| compound | symmetry | case | functional | result | measured |
|---|---|---|---|---|---|
| C6H8N4 | Pna21 | - | HSE06 | calculated least direct gap 2.27 eV | - |
| Te2O5 | P21 | - | r²SCAN+rVV10 | volume 13.8 Å³ per atom | volume 13.85 Å³/atom (diffraction) |
| manganese nickel antimonide (Mn3Ni12Sb) | No. 229 | - | r2SCAN | density 8.91 g/cm³; energy above competing phases 11 meV/atom; cohesive energy 4.43 eV/atom; states at Fermi level 0.50 per eV per atom | - |
| barium yttrium protactinium oxide (Ba2YPaO6) | No. 225 | - | r2SCAN | density 6.73 g/cm³; energy above competing phases 33 meV/atom; cohesive energy 6.77 eV/atom | - |
| Tb5Zn4Tl | P4/mmm | - | r2SCAN | volume 23.4 Å³ per atom | - |
| luzonite-type In0.75Ga0.25As | No. 215 | Cd_{i} | the study of a defect (r²SCAN+rVV10, against HSE06's band edges) | defect's formation energy in mid-gap, under the growth that favours it 1.39 eV; interstitial's formation energy in mid-gap, from its element 1.39 eV | - |
| MgAl2O4 spinel | Fd-3m | - | PBE0 | formation energy -3.12 eV per atom | formation enthalpy -2299.1 kJ/mol (spinel, 298.15 K, about 15% inversion) |
| strontium magnesium nitride (SrMg2N2) | No. 164 | - | r²SCAN+U ΔSCF, scaled to measurement | estimated energy of Ce³⁺'s lowest 4f-5d absorption 1.83 eV | - |